Computed values

| Compound | Space group | Case | Functional | Remark | Result | experiment |
|---|---|---|---|---|---|---|
| Ba2Cu3O4Cl2 | I4/mmm | - | r2SCAN meta-GGA | - | S-wave velocity VS 2.39 km/s; characteristic Debye temperature Θ 274 K | - |
| cubic yttrium sesquioxide | Ia-3, no. 206 | - | HSE06 hybrid DFT | - | characteristic Debye temperature Θ 497 K | Debye temperature = 460 K (bixbyite) |
| rock-salt BaO | Fm-3m | - | revPBE+D3 | - | ΔHf -2.6 eV per atom | formation enthalpy = -553.5 kJ/mol |
| cryolite-type potassium hexafluoroyttrate | P2_1/c, no. 14 | - | DFT (PBEsol) | - | highest zone-center phonon frequency with LO-TO splitting 463 cm^-1 | - |
| ferruccite (NaBF4) | Cmcm | - | BEEF-vdW | - | V/N 13 Å³/atom | volume = 12.11 Å³/atom (diffraction) |
| NiSO4·H2O | C2/c, no. 15 | - | r2SCAN meta-GGA | - | V/N 9 Å³/atom | volume = 9.49 Å³/atom (113 K, diffraction) |
| lanthanum hexaboride | Pm-3m, no. 221 | - | DFT (PBE) | - | ΔHf -0.6 eV per atom | formation enthalpy = -400.4 kJ/mol (298 K, solution calorimetry in Pt) |
| CrB-type NiPr | - | - | r2SCAN+D4 | - | V/N 22 Å³/atom | volume = 22.06 Å³/atom (diffraction) |
| NiLa3 | Pnma, no. 62 | - | revPBE+D3 | - | V/N 28 Å³/atom | - |
| L12 FeNi3 | Pm-3m | - | optB86b-vdW | - | polycrystalline shear modulus G 102 GPa; effective isotropic Young modulus Y 263 GPa; Poisson coefficient ν in the isotropic approximation 0.292; second-order elastic constant C11 297 GPa; second-order elastic constant C12 167 GPa; second-order elastic constant C13 167 GPa | C11 = 250.8 GPa (rectangular parallelepiped resonance), C12 = 148 GPa (298 K) |
| Fe4CaSb12 skutterudite | - | - | PBE+D3 | - | ΔHf -0.2 eV per atom | - |
| TaNi3 | P21/m | - | DFT (PBE) | - | lattice parameter along the a axis 4.546 Å; unit-cell parameter b 5.127 Å; c-axis length 8.654 Å; ∠(a, c) 100.82 degrees | a = 4.532, b = 5.125, c = 8.632 Å (quoted cell, on the paper's own axes) |
| rock-salt magnesium monosulfide | Fm-3m, no. 225 | - | HSE06 hybrid DFT | - | static k value 15 | static permittivity = 11 (rock salt) |
| neodymium orthovanadate | I4_1/amd, no. 141 | - | r2SCAN0 | without LO-TO splitting | top zone-centre optical mode 944 cm^-1 | highest zone-centre phonon = 871 cm⁻¹ (zircon, single crystal, 298 K, A1g, highest Raman-active mode) |
| palladium(II) iodate | Pbca, no. 61 | - | r2SCANh | - | calculated bandgap 2.5 eV | - |
| gamma-titanium monoaluminide | P4/mmm, no. 123 | - | DFT-LDA | - | bulk modulus 128 GPa | TiAl (γ, P4/mmm): bulk modulus = 111 GPa |
| trirutile-type nickel tantalate | - | - | r2SCAN0 | - | calculated bandgap 5.6 eV | - |
| α-potassium acid fluoride | - | - | revPBE+D3 | - | highest zone-center phonon frequency with LO-TO splitting 1718 cm^-1 | - |
| europium manganite | Pnma, no. 62 | - | r2SCAN0 | - | second-order elastic constant C33 280 GPa; second-order elastic constant C44 106 GPa; second-order elastic constant C66 99.2 GPa | - |
| diiron phosphide | P-62m, no. 189 | - | B3LYP | - | local spin moment on Fe 3.00 Bohr magnetons | ordered moment = 2.2 μB (for Fe, the largest, at the site with five P neighbours, by neutron diffraction) |
| CdNa2Ge2S6 | Cc, no. 9 | r2SCAN-optimized structure | QSGW | - | calculated smallest valence-to-conduction band separation at the same k-point 4.67 eV | - |
| trirutile magnesium ditantalate | - | - | PBE0 | - | lattice parameter along the a axis 4.722 Å; c-axis length 9.187 Å | a = 4.719, c = 9.2 Å (diffraction) |
| cubic vacancy-ordered double perovskite rubidium hexaiodotellurate(IV) | - | - | r2SCAN+D3 | - | V/N 44 Å³/atom | - |
| terbium orthovanadate | I4_1/amd, no. 141 | - | rVV10 | - | lattice parameter along the a axis 7.220 Å; c-axis length 6.373 Å | a = 7.179, c = 6.324 Å (zircon) |